DFT results

We ran PBE on Zn4SnGeSi2N8 (P1) and found that its volume is 12 Å³ per atom.
When hexagonal close-packed lithium is calculated with PBEsol, the volume is 20 Å³ per atom. Experimentally, it has a volume of 21.34 Å³/atom (78 K, diffraction).
We ran r²SCAN on antiperovskite lithium oxybromide (Pm-3m) and found that its volume is 12 Å³ per atom. Experimentally, it has a volume of 13.35 Å³/atom (diffraction).
When W4MoN5 (P-6m2) (-1% uniaxial deformation along [0001]) is calculated with PBEsol, the volume is 10 Å³ per atom.
We ran SevenNet-0 (machine-learned potential) on rutile titanium dioxide and found that its volume is 11 Å³ per atom. Measurements on it find a volume of 10.41 Å³/atom (diffraction).
When InGaAlP3 (P3m1) (-2% biaxial strain in the (0001) plane) is calculated with AM05, the volume is 21 Å³ per atom.
We ran PBEsol on bcc tantalum (pressurized to 3 GPa) and found that its volume is 17 Å³ per atom. Experiment gives Ta (Im-3m) at ambient pressure a volume of 18.06 Å³/atom (diffraction).
When TlGaSSe (P-6m2) (+2% uniaxial deformation along [1-100]) is calculated with PBE+D3(BJ), the volume is 26 Å³ per atom.
We ran PBE on Ta3Ru2Rh2Co5 (Pmm2) (biaxially strained by +1.5% in the (001) plane) and found that its volume is 13 Å³ per atom.
When nickel oxide (NiO) (P4_2/mmc) is calculated with PBE, the volume is 10 Å³ per atom. Experiment gives NiO (Fm-3m) a volume of 9.11 Å³/atom (diffraction).
We ran Stillinger-Weber (force field) on Cd3SSeTe (P3m1) (biaxially strained by -1% in the (11-20) plane) and found that its volume is 28 Å³ per atom.
We ran PBEsol on WC2SiO8 (Pm) and found that its volume is 11 Å³ per atom.
When In5GaN6 (P31m) is calculated with GFN1-xTB (tight binding), the volume is 17 Å³ per atom.
When PbGe9 (Imm2) (-3% uniaxial strain along [100]) is calculated with PBEsol, the volume is 25 Å³ per atom.
We ran r²SCAN on germanium monosulfide (GeS) (P6_3mc) (pressurized to 2 GPa) and found that its volume is 24 Å³ per atom. Experimentally, GeS (Pnma) at ambient pressure has a volume of 20.54 Å³/atom (diffraction).
We ran GFN1-xTB (tight binding) on Sn5Ge2Si3 (R3m) (-1.5% uniaxial deformation along [0001]) and found that its volume is 28 Å³ per atom.
When WMoO6 (P4cc) (-1.5% biaxial strain in the (001) plane) is calculated with PET-OMat-S (machine-learned potential), the volume is 14 Å³ per atom.
When Zr4V4W3Re (C2/m) (-2% uniaxial deformation along [100]) is calculated with AM05, the volume is 17 Å³ per atom.
We ran PET-MAD-S 1.6 (machine-learned potential) on Sr2HfTiO6 (P4/mmm) (biaxially strained by -2.4% in the (001) plane) and found that its volume is 12 Å³ per atom.
We ran PBEsol on GaAl4Sb5 (Imm2) (+2% uniaxial deformation along [010]) and found that its volume is 29 Å³ per atom.
We ran WC on TaNb3N4 (Pmm2) and found that its volume is 11 Å³ per atom.
When Ag2HfMoF12 (Cmmm) (+2% uniaxial deformation along [010]) is calculated with rev-vdW-DF2, the volume is 16 Å³ per atom.
We ran PBE on tungsten diphosphide (WP2) (Cmc2_1) (+2% uniaxial deformation along [010]) and found that its volume is 15 Å³ per atom. As measured, unstrained WP2 (Cmc21) has a volume of 14.64 Å³/atom (diffraction).
We ran PBE on CdMnTe2 (I-42d) (remark: not the ground state) and found that its volume is 34 Å³ per atom.